Benchmark for VS (P63/mmc)

Formation energy: expt.: -188 kJ/mol, or -0.974 eV/atom (formation enthalpy, B8, 298 K) | calculated: DFT-r2SCAN -1.319 eV/atom; r2SCAN+rVV10 -1.338 eV/atom
Volume: expt.: 14.21 Å³/atom (diffraction) | calculated: r2SCAN+rVV10 15.46 Å³/atom; DFT-r2SCAN 15.67 Å³/atom
Density: expt.: 4.89 g/cm³ (hexagonal, theoretical density) | calculated: DFT-r2SCAN 4.4 g/cm³; r2SCAN+rVV10 4.46 g/cm³